HSE06 hybrid DFT predicts that LaBiAl2O6 (Imm2) has a calculated minimum direct band gap of 4.491 eV.
GW (G₀W₀@PBE) predicts that trigonal Al2 In1 P3 (P3m1) has a calculated minimum direct band gap of 2.681 eV.
HSE06@PBE predicts that trigonal Al3 Ga2 In1 N6 (P31m) has a calculated minimum direct band gap of 3.418 eV.
As measured, BaZrO3 (Pm-3m) has a smallest direct gap of 4.89 eV (cubic perovskite, UV-visible transmittance). mBJ predicts that cubic BZO has a calculated minimum direct band gap of 4.416 eV.